First-principles data

Sn3GeSe4, 2D slab
functional: DFT-PBEsol
remark: doubtful
electron affinity: 3.5 eV

silver tetrafluoroborate [Cmcm, #63]
functional: DFT-PBE
arithmetic mean of the Voigt and Reuss shear moduli: 6.20 GPa
Hill-averaged Young's modulus: 17.19 GPa
ν (Hill average): 0.386
longitudinal sound velocity v_l (polycrystalline): 3.015 km s⁻¹
speed of sound (shear waves, polycrystal): 1.298 km s⁻¹

WMo3S4Se4 [Cm, #8]
functional: DFT (LDA)
directionally averaged hole effective mass (harmonic mean): 0.801 mₑ

W6CoCu [Pm-3, #200]
functional: WC
V/N: 15 A^3/atom

Bi2FeScO6 [R3, #146]
functional: MACE-MPA-0 (machine-learned potential)
incompressibility: 107 GPa

CoNiSn [P3m1, #156]
functional: SevenNet-0 (machine-learned potential)
V/N: 14 A^3/atom
lab value: CoNiSn (P63/mmc): volume 12.76 Å³/atom (diffraction)

TlGaS2, sheet, on the lattice of TlGaSe2
functional: DFT-PBEsol
remark: doubtful
electron affinity: 5.0 eV

La3ScO6 [R3, #146]
functional: MACE-MPA-0 (machine-learned potential)
formation energy from the elements: -3.5 eV per atom

InGaAlN3 [P3m1]
functional: LAK
remark: doubtful
directionally averaged hole effective mass (harmonic mean): 0.542 mₑ

Mg2Zn3Se5 [R3m, #160]
functional: AM05
directionally averaged hole effective mass (harmonic mean): 0.344 mₑ
arithmetic mean of the Voigt and Reuss shear moduli: 20.18 GPa
Hill-averaged Young's modulus: 53.72 GPa
elastic tensor component C11: 81.27 GPa
elastic tensor component C12: 41.60 GPa

Pb2SSe [R-3m, #166]
functional: DFT-HSE06
computed band gap E_g: 0.7 eV
lab value: PbS0.5Se0.5 (alloy, Fm-3m): band gap 0.33 eV (300 K)

ScZnAlO4 [R3m, #160], +0.75% biaxial strain in the (0001) plane
functional: rigid-ion Morse (force field)
V/N: 11 A^3/atom

MoVS2Se2 [P-6m2, #187], +2.4% biaxial strain in the (0001) plane
functional: PBE+D3(BJ)
average DOS within approximately ±0.2 eV of the Fermi level: 0.197 states/eV per atom
electron spin polarization in an energy window around E_F: -27.25 %
maximum atom-resolved spin moment: 0.877 Bohr magnetons
E(ε) − E(0): 13.61 meV per atom
mean in-plane normal stress in the tension-positive convention: 4.952 GPa

Ir2CoPtAl4 [Cmmm]
functional: DFT (LDA)
average DOS within approximately ±0.2 eV of the Fermi level: 0.472 states/eV per atom
electron spin polarization in an energy window around E_F: -5.51 %
maximum atom-resolved spin moment: 0.449 Bohr magnetons

21R-SiC [R3m], -0.75% uniaxial strain along [0001]
functional: non-SCC DFTB (tight binding)
E(ε) − E(0): 0.927 meV per atom
uniaxial stress (tension positive): -3.812 GPa

In5AlAs6 [Cm, #8], +3% uniaxial strain along [100]
functional: HSE06+D3(BJ)
computed band gap E_g: 0.5 eV